Calculated properties

Crystal	Symmetry	System	observed	Functional	Remark	Result
Ti2RuZn	P4/mmm, No. 123	uniaxial [001] strain of +1%	-	rev-vdW-DF2	-	density of states within about 0.2 eV of the Fermi level 0.466 states/eV per atom; mean Fermi velocity 3.146 10⁵ m/s; energy relative to the unstrained cell 0.509 meV/atom; uniaxial stress, positive in tension 1.093 GPa
CdSnGeO5	C2/c, No. 15	-	-	DFT (PBEsol)	-	mean electron mass 0.24 electron masses
Cs3LiMoWO8	P3m1	-	-	AM05	-	energy of formation -2.28 eV per atom
NiGe	P4/nmm, No. 129	-	-	mBEEF	-	computed band gap 0.00 eV
BaAgBiSe3	P21/m, No. 11	-	-	MACE-MPA-0+D3(BJ) (machine-learned potential)	-	shear modulus (Hill average) 18.67 GPa; Young's modulus (Hill average) 48.34 GPa; Poisson's ratio (Hill average) 0.295; longitudinal speed of sound in a polycrystal 3.084 km/s; transverse speed of sound in a polycrystal 1.663 km/s; elastic Debye temperature 181.3 K
Al2B3N5	I-4m2, No. 119	biaxial ε∥ = +1%, (100) plane	-	r2SCAN meta-GGA	-	computed smallest direct gap 3.799 eV
ScGaAl2N4	Cmmm	at 4 GPa	-	HSEsol	-	computed smallest direct gap 3.493 eV
LaAuAs	P63/mmc, No. 194	-	-	r2SCAN meta-GGA	without LO-TO splitting	top optical phonon 190 cm⁻¹
Cs2SeF2Br2Cl2	Fmmm, No. 69	-	-	rMS-RPBEl	-	mean electron mass 1.55 electron masses
Sn3Ge3SeSTe4	Cm, No. 8	-	-	optPBE-vdW	doubtful: the cells may differ in a second way, such as a distortion that only some of them made, so their differences needn't come from the stated change	energy of mixing from Sn3Ge3Se2Te4 and Sn3Ge3S2Te4 in the Cm structure 1.201 meV/atom
HfRh2Zn	Immm, No. 71	-	-	HSE12	-	volume 15.1 Å³ per atom
TiSn3C4	P3m1, No. 156	-	-	rSCAN	-	energy of formation 0.47 eV per atom
Mg3Hf4Zr2	P-1, No. 2	at p = 3 GPa	-	HSE06 hybrid DFT	-	computed band gap 0.00 eV
Cu2CdTiS2Te2	Fmm2, No. 42	at p = 2 GPa	-	r2SCAN+rVV10	-	volume 23.1 Å³ per atom
HfFePt2	P4/mmm, No. 123	-	-	rev-vdW-DF2	-	computed band gap 0.00 eV
InAl2NAs2	P3m1, No. 156	biaxial ε∥ = -3%, (0001) plane	-	r2SCAN meta-GGA	-	lattice constant a 3.743 Å; lattice constant c 9.515 Å; density 4.785 g/cm³; mean distance to the nearest neighbour 2.183 Å; shortest distance from As to its first shell of neighbours 2.364 Å; longest distance from As to its first shell of neighbours 2.612 Å
Ta5Ru	P4/mmm, No. 123	-	-	HSE06 hybrid DFT	-	density of states within about 0.2 eV of the Fermi level 0.566 states/eV per atom
ordered YTe0.5Se0.5	R3m, No. 160	uniaxially strained by +1.5% along [11-20], zero transverse strain	-	DFT-LDA	-	computed band gap 0.00 eV
Pt3Pd3Ge2Si	Amm2	-	-	WC	doubtful: it includes the strain energy of another functional's geometry	energy of formation -0.56 eV per atom
NiAuIn	F-43m, No. 216	-	-	HSE06 hybrid DFT	-	density of states within about 0.2 eV of the Fermi level 0.425 states/eV per atom; mean Fermi velocity 9.725 10⁵ m/s; shear modulus (Hill average) 15.41 GPa; Young's modulus (Hill average) 44.12 GPa; elastic constant C11 134.3 GPa; elastic constant C12 93.20 GPa
Fe2TaGe	Fm-3m, No. 225	-	-	DFT (PBEsol)	-	volume 12.5 Å³ per atom
Mn2FeGa	F-43m, No. 216	biaxial ε∥ = -1%, (001) plane	unstrained Mn2FeGa (tetragonal Heusler (D0_22-type), I4/mmm): saturation moment per atom 0.1775 μB (5 K, magnetometry)	HSE06 hybrid DFT	-	net moment 2.85 μB per atom
Cd4SeTe3	Pm	-1.5% biaxial strain in the (001) plane	-	HSE06 hybrid DFT	-	longest distance from Te to its first shell of neighbours 2.861 Å; strain normal to the (001) plane 1.513 %
fcc Cu	-	-	volume 11.83 Å³/atom (diffraction)	vdW-DF-cx	-	volume 11.4 Å³ per atom